r2SCAN+rVV10 gives Cd14GeSe16 (I-42m, No. 121) a shear modulus μ of 14 GPa and a modulus of elasticity in tension of 37 GPa.

r²SCAN predicts that CoSnTe (Pbca, No. 61) has a calculated density of 8.33 g/cm3, an energy relative to competing phases of 112 meV/atom and an atomization energy per atom of 3.50 eV per atom.

r2SCAN+rVV10 predicts that Cs2Au (R3m, No. 160) has an enthalpy of formation of -0.1 eV per atom.

r²SCAN gives Ba6Ag5 (Immm) a calculated density of 5.56 g/cm3, an energy relative to competing phases of 38 meV/atom, an atomization energy per atom of 2.62 eV per atom and a DOS at E_F of 0.94 per eV per atom.

r²SCAN gives α-quartz SiO2 an atomic volume of 13 Å³ per atom. When it is measured, the volume is 12.58 Å³/atom (298 K, diffraction).

r2SCAN+rVV10 predicts that CsTi3Sb3 (C2/m, No. 12) has a theoretical electronic band gap of 0.0 eV.

r²SCAN gives Hf2N2Po (P63/mmc, No. 194) a shear modulus μ of 61 GPa and a modulus of elasticity in tension of 158 GPa.

r2SCAN+rVV10 predicts that CaCo2O4 (P2/m) has a net magnetic moment μ of 0.0 μ_B/atom.

r²SCAN gives SrZn2Ga2N4 (P4/m, No. 83) a shear modulus μ of 69 GPa and a modulus of elasticity in tension of 177 GPa.

r2SCAN+U predicts that CuMg6Ni11O18 (P1, No. 1) has a site magnetic moment (max.) of 1.67 μ_B, a magnetisation μ_0M of 0.00 T and an energy advantage of parallel spin alignment over the best alternative arrangement of -75 meV per magnetic atom.

r²SCAN gives Na3TaO4 (C2/m, No. 12) a net magnetic moment μ of 0.0 μ_B/atom.

r2SCAN+rVV10 predicts that ZrTa2S7 (P21/m, No. 11) has a net magnetic moment μ of 0.0 μ_B/atom.

r2SCAN+rVV10 gives Sc6Ge7Br (Cmcm, No. 63) an enthalpy of formation of -0.9 eV per atom.

the study of a defect (r2SCAN, against HSE06's band edges) predicts that a H interstitial defect in InAl2Sb3 (Cmc21, No. 36) has a mid-gap defect formation energy in the most favourable chemical-potential limit of 1.74 eV.

r²SCAN predicts that LaW2Si2C (P4/mmm, No. 123) has a calculated density of 9.72 g/cm3, an energy relative to competing phases of -3 meV/atom, an atomization energy per atom of 6.56 eV per atom and a DOS at E_F of 0.38 per eV per atom.

HSE gives Cs2CuAlCl6 (P-1) an enthalpy of formation of -1.7 eV per atom.